DFT results

Sn6Se5 (space group C2/m) by PBEsol => formation energy per atom -0.32 eV/atom
MoS₄W (space group #35) by HSEsol => calculated E_g^dir 2.174 eV [observed: MoS4W (alloy, P63/mmc): smallest direct gap = 1.85 eV (photoluminescence)]
HgMgS₂ (space group #122), neutral vacant Hg site, pure-element reservoirs, 40-atom supercell by PET-OMat-S (machine-learned potential) => E_f 2.89 eV
HfZr2 (space group Cmcm), (001) surface, 7.6 Å film by GAM (remark: doubtful: it includes the strain energy of another functional's geometry) => surface energy σ 2.14 J m⁻²
(1 1 0)-oriented CCr₃N surface (space group #63), film 10.5 angstroms in thickness by LDA => DOS within ~0.2 eV of E_F 0.941 states/eV per atom
BaYCuSe3 (space group Cmcm), Cl substituting for Se (4-fold site), 1 in 18 by PBEsol => calculated largest spacing between adjacent energy levels near the Fermi level 0.917 eV, calculated electronic gap between occupied and empty levels 0.000 eV
LaY2Sc2 (space group P4/mbm) by PBEsol => DOS within ~0.2 eV of E_F 1.496 states/eV per atom, polycrystalline shear modulus in the Voigt-Reuss-Hill approximation 22.34 GPa, Young's modulus (Voigt–Reuss–Hill average) 56.75 GPa, elastic stiffness coefficient c11 62.75 GPa, elastic stiffness coefficient c12 35.04 GPa, elastic stiffness coefficient c13 27.75 GPa
Cu₄MnPd (space group #216), neutral vacant Cu site, 24-atom supercell by PBEsol => DOS within ~0.4 eV of E_F 0.473 states/eV per atom, spin polarization ratio near the Fermi energy -21.64 %, total magnetization of the cell 16.6 μB, maximum atom-resolved spin moment 3.955 μB
Pb3CdS4 (space group Imm2), (100) surface, 4.1 Å film by r²SCAN+rVV10 => electron affinity (EA) 2.72 eV
Ag2GeSSe2 (space group Cmc21), (010) surface, 7.1 Å film by HSE06 => ionisation energy 6.17 eV
CsCl-type iron monoaluminide, Ti atom occupying an Al lattice site, 1 in every 16 substituted by PBEsol => DOS within ~0.4 eV of E_F 1.129 states/eV per atom, spin polarization ratio near the Fermi energy -54.98 %, total magnetization of the cell 10.09 μB, maximum atom-resolved spin moment 0.852 μB
(1 1 0)-oriented plutonium monoantimonide surface (space group #225), film 10.9 angstroms in thickness by r²SCAN (remark: doubtful: the cell isn't fully relaxed) => DOS within ~0.2 eV of E_F 1.715 states/eV per atom, spin polarization ratio near the Fermi energy 90.32 %, maximum atom-resolved spin moment 5.087 μB